{"compound": "GeS4Sc5Se", "space_group": "C2/m, monoclinic", "system": "ε_biax = +3.6% in the (010) plane", "method": "r2SCAN meta-GGA", "average DOS within approximately ±0.4 eV of the Fermi level [states/eV per atom]": 0.247, "strain energy E_s [meV atom⁻¹]": 27.77, "average in-plane stress (tensile positive) [GPa]": 5.574}
{"compound": "TaCu2Al5", "space_group": "I4/mmm", "method": "AM05", "remark": "doubtful: it includes the strain energy of another functional's geometry", "ΔH_f [eV/atom]": -0.2}
{"compound": "BaMgBiF", "space_group": "P4/nmm", "method": "PBE0", "calculated E_g (direct) [eV]": 2.235, "experiment": "band gap = 0.9 eV (LaOAgS-type (1111) tetragonal, powder, diffuse reflectance)"}
{"compound": "As2GeO8Pb", "space_group": "C2/m, monoclinic", "method": "DFT (PBEsol)", "m_e* [m_0]": 0.50}